DFT results

crystal & space group & case & functional & remark & result & measured \\
\hline
HfTiSi$_2$ & #11 & - & SevenNet-0 (machine-learned potential) & - & volume per atom 16 Å³/atom & - \\
InGa$_2$N$_3$ & #44 & (010)-oriented surface, d$_{slab}$ = 5.0 Å & rev-vdW-DF2 & - & EA 5.1 eV & - \\
ScInAlN$_3$ & #156 & - & PET-OMAD-S (machine-learned potential) & - & ΔH$_f$ -1.0 eV atom⁻¹ & - \\
FeB-type TiSi & #62 & (001)-oriented surface, d$_{slab}$ = 7.5 Å & DFT-PBE & - & specific surface energy 2.4 J m-2 & - \\
MgH$_4$ZnO$_4$ & #10 & - & MACE-MPA-0+D3(BJ) (machine-learned potential) & - & ΔH$_f$ -1.6 eV atom⁻¹ & - \\
Sn$_2$Sb$_4$S$_3$Te$_5$ & #6 & - & DFT (LDA) & - & volume per atom 28 Å³/atom & - \\
AlAs & - & (110)-oriented slab, around 12 Å in thickness & HSE06@PBE & - & EA 4.1 eV & - \\
YNiO$_3$ & #62 & neutral oxygen-site vacancy (5-fold site), 40 atoms/cell & DFT (r2SCAN) & doubtful: the moment doesn't fit the electron count, so bands are partly filled on this k-mesh & total magnetization of the cell 9.333 μ_B; highest spin moment of any atom 1.218 μ_B & - \\
L12 FeCu$_3$ & #221 & - & DFT-PBE & not the ground state & highest spin moment of any atom 2.549 μ_B & - \\
Hf$_2$S$_3$O & #4 & - & DFT-PBE & - & a-axis length 5.846 angstrom; cell length b 5.986 angstrom; unit-cell parameter c 6.613 angstrom; mass density 6.764 g/cm3; mean nearest-neighbour (NN) spacing 2.298 angstrom; lattice angle β of the conventional cell 95.52 ° & - \\
Hf$_4$Sc$_2$FeSb$_2$ & #38 & - & SCAN & - & average DOS within approximately ±0.4 eV of the Fermi level 0.757 states/eV per atom; ΔE$_{mix}$ vs. P-62m Sc$_6$FeSb$_2$ and P-62m Hf$_6$FeSb$_2$ 69.22 meV/atom & - \\
Ga$_2$AlN$_3$ & #71 & (010)-oriented surface, d$_{slab}$ = 8.3 Å & PBE0@PBE & - & computed energy gap 2.8 eV & Ga2AlN3 (alloy, P63mc): band gap = 4.09 eV (film, photoluminescence peak) \\
Li$_2$SrGeS$_4$ & #121 & gallium incorporated on the germanium sublattice, doped at 1 in 4, biaxially strained by +0.8% in the (001) plane & DFT-PBEsol & doubtful: it includes the strain energy of another functional's geometry & substitutional energy 0.8 eV & - \\
Al$_2$O$_3$ & #160 & - & DFT (r2SCAN) & - & a-axis length 3.002 angstrom; unit-cell parameter c 17.34 angstrom & - \\
TiS2 & I41/amd & neutral Ti vacancy, 24-atom cell, S-rich & PET-OMat-S+D3(BJ) (machine-learned potential) & - & defect formation energy 3.1 eV & - \\
PtPdSe$_4$ & #14 & (010)-oriented surface, d$_{slab}$ = 8.9 Å & HSE06@PBE & - & E$_{vac}$ − E$_{VBM}$ 5.3 eV & - \\
Al$_4$PAsSb$_2$ & #160 & - & DFT-PBE & - & a-axis length 4.190 angstrom; unit-cell parameter c 41.13 angstrom & - \\
Au$_2$PbP$_2$ & #63 & neutral gold-site vacancy (3-fold site), 30 atoms/cell & DFT-PBEsol & - & average DOS within approximately ±0.4 eV of the Fermi level 0.315 states/eV per atom & - \\
rhodochrosite (manganese carbonate) & No. 167 & neutral interstitial O ($\mathrm{O_{i}}$), 40-atom host supercell, chemical potentials taken from the elemental phases & DFT-PBE & - & defect formation energy 2.5 eV & - \\
CdHgSeTe & #160 & (11-20)-oriented surface, d$_{slab}$ = 6.7 Å & RPBE & - & EA 3.8 eV & - \\
InGaSe$_2$ & #164 & 2D sheet, 3L & PBE+D3(BJ) & doubtful & EA 4.5 eV & - \\
In$_2$Ga$_4$P$_3$Sb$_3$ & #25 & cadmium incorporated on the indium sublattice, 1 out of 4 & PBE+D3 & - & average DOS within approximately ±0.4 eV of the Fermi level 0.104 states/eV per atom & - \\
CdZnTe2 & P1 & Al substituting for Zn (site 2 of 2), 1 in 8 & PET-OMat-S (machine-learned potential) & - & substitutional energy 0.4 eV & - \\
Cd$_2$ZnS$_2$Te & #1 & - & DFT-PBEsol & - & volume per atom 26 Å³/atom & - \\
FeCo$_6$ & #166 & (11-20)-oriented surface, d$_{slab}$ = 3.7 Å & DFT-PBEsol & - & average DOS within approximately ±0.2 eV of the Fermi level 1.304 states/eV per atom; electron spin polarization in an energy window around E$_F$ -76.49 %; highest spin moment of any atom 2.858 μ_B & - \\
β-SiC & - & (110)-oriented surface, slab thickness 9.3 Å, H-passivated & MS2 & - & E$_{vac}$ − E$_{VBM}$ 5.3 eV & - \\
Ni$_2$MnGa & #139 & (100)-oriented surface, d$_{slab}$ = 5.6 Å & DFT-PBE & - & magnetic moment 1.1 μB per atom & - \\
B2 TiOs & Pm-3m & - & DFT-PBEsol & - & average DOS within approximately ±0.4 eV of the Fermi level 0.209 states/eV per atom & - \\
Ta$_2$WMo$_2$ & #69 & (010)-oriented surface, d$_{slab}$ = 9.1 Å & DFT-PBEsol & - & work function φ 4.8 eV & - \\
CdCl$_2$ & #166 & 2D sheet, 2L & PBEsol+D3(BJ) & - & energy of cleavage 0.4 J m-2 & - \\
fluorite-type LuH2 & Fm-3m & (110) surface, 5.3 Å film & DFT-PBE & - & average DOS within approximately ±0.2 eV of the Fermi level 0.308 states/eV per atom & - \\
D022 NbAl$_3$ & - & (100)-oriented surface, d$_{slab}$ = 3.8 Å & rVV10+SOC & - & average DOS within approximately ±0.2 eV of the Fermi level 0.985 states/eV per atom & - \\